Calculated properties

1. beta-Ge₃N₄, +3% biaxial strain in the (0001) plane: DFT (PBE) lowest zone-centre optic mode frequency (negative when imaginary) 106.3 cm-1
2. Li₂SiO₃ (space group Cmc2₁), -3.6% biaxial strain in the (001) plane, other dimensions held: PET-MAD-S 1.6+D3(BJ) (machine-learned potential) energy difference ΔE with respect to the unstrained lattice 18.33 meV/atom, mean in-plane stress σ∥ (positive = tensile) -9.256 GPa
3. Janus SnSSe (space group P3m1): r²SCAN+rVV10 volume 24.7 A^3/atom
4. CoPt₂PdSi₄ (space group Pm), -1% biaxial strain in the (100) plane: DFT (PBE) longest Pt–neighbour distance in the first coordination sphere 2.907 angstrom, strain component in the direction normal to (100) 0.926 %
5. rock-salt GeC (space group Fm-3m): GFN1-xTB (tight binding) electronic density of states near the Fermi level (within about 0.2 eV) 0.469 states/eV per atom, mean Fermi velocity ⟨vF⟩ 5.410 10⁵ m/s, modulus of rigidity (Hill average) 106.6 GPa, Hill Young's modulus EH 262.8 GPa, elastic modulus C11 291.3 GPa, elastic modulus C12 100.6 GPa
6. ordered In₀.₅Ga₀.₅P₀.₅Sb₀.₅ (space group Pmm2): DFT-LDA lowest zone-centre optic mode frequency (negative when imaginary) 48.00 cm-1
7. HfSnS2Se2 (space group P3m1): rVV10 E_form -0.93 eV atom⁻¹
8. ordered Ta₀.₇₅Nb₀.₂₅C (space group Pmmm), -0.75% uniaxial strain along [001]: DFT (PBE) volume 11.2 A^3/atom
9. TaMoS₂Se₂ (space group P3m1), -3% biaxial strain in the (0001) plane: DFT (PBE) calculated bandgap 0.00 eV
10. YAl₃O₆ (space group R3), +2.4% uniaxial strain along [0001]: DFT (PBEsol) volume 9.8 A^3/atom
11. half-Heusler MgCuSb (space group F4̄3m): PET-MAD-S 1.6 (machine-learned potential) (remark: without LO-TO splitting) top zone-centre optical mode 212 cm-1
12. Ti₃GeO₈ (space group Immm): SevenNet-l3i5 (machine-learned potential) volume 10.5 A^3/atom
13. CaCrB₃O₇ (space group Cmme): PBE+U volume 9.1 A^3/atom
14. ordered In₀.₅Al₀.₅As₀.₅Sb₀.₅ (space group R3m), -1% uniaxial strain along [0001]: DFT (PBE) average lateral strain 0.213 %
15. ordered AgTa₀.₅Nb₀.₅O₃ (space group R3̄), +2% uniaxial strain along [0001]: optB88-vdW electron effective mass m* 0.46 mₑ
16. PtIr₇Ge₇Si (space group Cm): DFT (PBEsol) ⟨dNN⟩ (Ir site, 10-fold coordination) 2.701 angstrom
17. PbF4 (space group I4/mmm), at 4 GPa: MACE-MPA-0+D3(BJ) (machine-learned potential) volume 13.7 A^3/atom [measured: PbF4 (I4/mmm) at ambient pressure: volume = 14.48 Å³/atom (diffraction)]
18. HfSeS (space group P3̄m1): r²SCAN+rVV10 directionally averaged hole effective mass (harmonic mean) 0.284 mₑ
19. tistarite (Ti₂O₃), +2% biaxial strain in the (0001) plane: DFT (PBEsol) strain component in the direction normal to (0001) -2.086 %
20. CdSnF4 (space group R-3m): GLLB-SC directionally averaged hole effective mass (harmonic mean) 2.829 mₑ
21. ZrSnSe₄ (space group Imma): MS2 (remark: doubtful: it includes the strain energy of another functional's geometry) E_form -0.85 eV atom⁻¹
22. Li₂O (space group Fm3̄m), -2% biaxial strain in the (111) plane: HSE06@PBE calculated bandgap 6.71 eV [measured: unstrained Li2O (Fm-3m): band gap = 8.0 eV]
23. NbWS₃Te (space group P3m1): DFT-LDA (remark: doubtful: it includes the strain energy of another functional's geometry) E_form -0.91 eV atom⁻¹
24. CuF (space group I4/mmm): DFT (PBEsol) E_form -0.77 eV atom⁻¹